| Formula | Space group | Theory | r2SCAN+SOC band gap [eV] | measured |
|---|---|---|---|---|
| Ca$_{2}$(PO$_{4}$)Cl | Pbcm | r2SCAN with spin–orbit coupling | 6.12 | - |
| Rb$_{3}$YNb$_{2}$O$_{8}$ | P-3m1 | r2SCAN with spin–orbit coupling | 4.85 | - |
| Ag2PdBr2Cl2 | Cmce | r2SCAN with spin–orbit coupling | 0.86 | - |
| NbN | I41md | r2SCAN with spin–orbit coupling | 0.48 | NbN (Fm-3m): band gap 0 eV (a metal, no gap) |
| Ba2InAsTe5 | Cmc21 | r2SCAN with spin–orbit coupling | 0.94 | - |
| Sr2LaAgTe4 | P2/m | r2SCAN with spin–orbit coupling | 0.87 | - |
| lead(II) oxide (PbO) | Imm2 | r2SCAN with spin–orbit coupling | 1.38 | PbO (tetragonal, P4/nmm): band gap 1.9 eV (indirect) |
| RuSbAs | P2$_{1}$/c | r2SCAN with spin–orbit coupling | 0.37 | - |
| Cs$_{2}$YbIBrCl$_{2}$ | I4mm | r2SCAN with spin–orbit coupling | 0.63 | - |
| C$_{9}$H$_{7}$FO$_{2}$S | P-1 | r2SCAN with spin–orbit coupling | 4.29 | - |
| Mg$_{7}$(HAsO$_{4}$)$_{4}$(AsO$_{4}$)$_{2}$ | P-1 | r2SCAN with spin–orbit coupling | 4.39 | - |
| C$_{10}$H$_{10}$BrNO$_{3}$S | P-1 | r2SCAN with spin–orbit coupling | 2.54 | - |
| TeSe2 | P21/c | r2SCAN with spin–orbit coupling | 0.87 | - |
| stannite Cu$_{2}$ZnSiTe$_{4}$ | I-42m | r2SCAN with spin–orbit coupling | 0.35 | band gap 1.47 eV (stannite, 300 K, direct) |
| Al3RhS6 | R-3 | r2SCAN with spin–orbit coupling | 1.28 | - |
| strontium chromate (SrCrO$_{4}$) | I4$_{1}$/amd | r2SCAN with spin–orbit coupling | 2.76 | SrCrO4 (P21/c): band gap 2.44 eV (powder, UV-visible diffuse reflectance) |